First-principles data

We ran PET-OMAD-S+D3(BJ) (machine-learned potential) on ordered SnSe0.75S1.25 in No. 8 and found that its volume is 22 Å³ per atom.

When S_Cl in LiCl in No. 71 (1-in-27 doping, with +1.5% equibiaxial strain parallel to (110)) is calculated with PET-OMat-S (machine-learned potential), the substitution energy is 2.5 eV.

When the ordered AlP0.2As0.6Sb0.2(11-20) surface in No. 160 (t_film = 4.0 Å) is calculated with HSE06 hybrid DFT, the theoretical smallest direct gap is 2.661 eV.

When a film with its surfaces parallel to the (001) planes of SiO2 (thickness t ≈ 7 Å) is calculated with DFT (PBE), the ionization potential is 8.1 eV.

When ZnAl2S4 in No. 227 is calculated with DFT (PBE), the density is 3.204 g/cm³, the mean distance to the nearest neighbour is 2.374 Å, the lattice constant a is 10.09 Å and the mean distance from Al to its 6 nearest neighbours is 2.428 Å. Measurements on it find a density of 3.306 g/cm³ (spinel, X-ray density) and a = 10.009 Å (α, spinel, single crystal).

We ran PBE+U on HfGeO4 in No. 13 and found that its mean electron effective mass is 0.52 electron masses.

When Pt4Bi5P3 in No. 146 is calculated with PET-OMat-S (machine-learned potential), the transverse speed of sound in a polycrystal is 1.748 km/s and the elastic Debye temperature is 208.0 K.

When InVO4 in No. 88 is calculated with DFT (PBEsol), the formation energy is -2.1 eV per atom.

When a freestanding sheet of SiP2 in No. 55 (2 monolayers) is calculated with r2SCAN+D3(BJ), the ionization potential is 5.4 eV.

We ran PET-MAD-S 1.6 (machine-learned potential) on YTaGa6 in No. 107 (remark: doubtful: it relaxed to a cell whose proportions differ from the given one's by over 8%; without LO-TO splitting) and found that its highest zone-center phonon frequency is 215 cm⁻¹.

When the (010) surface of InSe in Pnnm (5.6 Å film) is calculated with SCAN, the theoretical band gap is 0.0 eV. As measured, bulk InSe (γ, R3m) has a band gap of 1.25 eV (single crystal, 298 K, PL peak energy, exfoliated multilayer flake about 20 nm thick, photoluminescence).

We ran DFT (PBE) on the ordered Ta0.5Nb0.5C(0 1 0) surface in No. 12 (t_film = 9.5 Å) and found that its density of states within about 0.2 eV of the Fermi level is 0.384 states/eV per atom.

When the bcc In(1 1 0) surface (t_film = 16.2 Å) is calculated with DFT (PBE), the surface energy is 0.3 J/m². Measurements on In (I4/mmm) find a mean surface energy of 0.6 J/m².

When ZrSnSe4 in C2/m is calculated with PBE+D3(BJ), the lattice constant a is 13.59 Å, the lattice constant b is 3.769 Å, the lattice constant c is 6.693 Å, the density is 5.775 g/cm³, the mean distance to the nearest neighbour is 2.700 Å and the β of the conventional cell is 118.1 °.

When monoclinic ZrO2 in No. 14 is calculated with DFT (PBE), the lattice constant a is 5.192 Å, the lattice constant b is 5.245 Å and the lattice constant c is 5.379 Å. When it is measured, a = 5.147, b = 5.205, c = 5.319 Å (powder XRD, on the paper's own axes).

When TaW6 in No. 69 is calculated with DFT (PBEsol), the volume is 16 Å³ per atom.